1. double perovskite Ca<sub>2</sub>FeOsO<sub>6</sub>, transition: Curie: PBE force theorem, Monte Carlo Curie temperature T<sub>C</sub> from force-theorem exchange parameters 506 K; vs lab value: Curie temperature 320 K
2. cubic double perovskite Sr<sub>2</sub>CrMoO<sub>6</sub>, transition: Curie: PBE force theorem, Monte Carlo Curie temperature T<sub>C</sub> from force-theorem exchange parameters 525 K; vs lab value: Curie temperature 473 K (B-site ordered perovskite)
3. La2Co17 in R-3m, transition: Curie: PBE force theorem, Monte Carlo Curie temperature T<sub>C</sub> from force-theorem exchange parameters 1181 K
4. FeV(BO<sub>3</sub>)<sub>2</sub> in R-3, rhombohedral, transition: Curie: PBE force theorem, Monte Carlo Curie temperature T<sub>C</sub> from force-theorem exchange parameters 295 K
5. cubic Laves phase HfFe<sub>2</sub>, transition: Curie: PBE force theorem, Monte Carlo Curie temperature T<sub>C</sub> from force-theorem exchange parameters 975 K; vs lab value: Curie temperature 591 K (MgCu2 type)
6. TiMn<sub>3</sub>Co<sub>4</sub> in Im-3m, cubic, transition: Curie: PBE force theorem, Monte Carlo Curie temperature T<sub>C</sub> from force-theorem exchange parameters 1081 K
7. Co<sub>7</sub>Ir in Fm-3m, cubic, transition: Curie: PBE force theorem, Monte Carlo Curie temperature T<sub>C</sub> from force-theorem exchange parameters 1101 K
8. half-Heusler TiFeSb, transition: Curie: PBE force theorem, Monte Carlo Curie temperature T<sub>C</sub> from force-theorem exchange parameters 360 K
9. Mn<sub>3</sub>RhIr<sub>4</sub> in Cmmm, orthorhombic, transition: Curie: PBE force theorem, Monte Carlo Curie temperature T<sub>C</sub> from force-theorem exchange parameters 797 K
10. NbV<sub>2</sub>O<sub>6</sub> in P4<sub>2</sub>/mnm, tetragonal, transition: Curie: PBE force theorem, Monte Carlo Curie temperature T<sub>C</sub> from force-theorem exchange parameters 406 K
11. Fe<sub>3</sub>Rh in P4/mmm, tetragonal, transition: Curie: PBE force theorem, Monte Carlo Curie temperature T<sub>C</sub> from force-theorem exchange parameters 1386 K
12. LiMn<sub>6</sub>Bi<sub>6</sub> in P-62m, hexagonal, transition: Curie: PBE force theorem, Monte Carlo Curie temperature T<sub>C</sub> from force-theorem exchange parameters 534 K
13. LaMnCuGe<sub>2</sub> in I-4m2, tetragonal, transition: Curie: PBE force theorem, Monte Carlo Curie temperature T<sub>C</sub> from force-theorem exchange parameters 443 K
14. Co5H in I4/m, transition: Curie: PBE force theorem, Monte Carlo Curie temperature T<sub>C</sub> from force-theorem exchange parameters 1179 K
15. Cu<sub>3</sub>MnO<sub>5</sub> in C222<sub>1</sub>, orthorhombic, transition: Curie: LDA force theorem, Monte Carlo Curie temperature T<sub>C</sub> from force-theorem exchange parameters 159 K
16. Co<sub>2</sub>TiSi in Fm-3m, cubic, transition: Curie: PBE force theorem, Monte Carlo Curie temperature T<sub>C</sub> from force-theorem exchange parameters 420 K; vs lab value: Curie temperature 380 K (L2_1)
17. Fe<sub>3</sub>PdN in Pm-3m, cubic, transition: Curie: PBE force theorem, Monte Carlo Curie temperature T<sub>C</sub> from force-theorem exchange parameters 896 K
18. CaCu5-type YCo<sub>5</sub>, transition: Curie: PBE force theorem, Monte Carlo Curie temperature T<sub>C</sub> from force-theorem exchange parameters 1028 K; vs lab value: Curie temperature 977 K (crystalline compound)
19. CuMn<sub>2</sub>Se<sub>4</sub> in Fd-3m, cubic, transition: Curie: PBE force theorem, Monte Carlo Curie temperature T<sub>C</sub> from force-theorem exchange parameters 202 K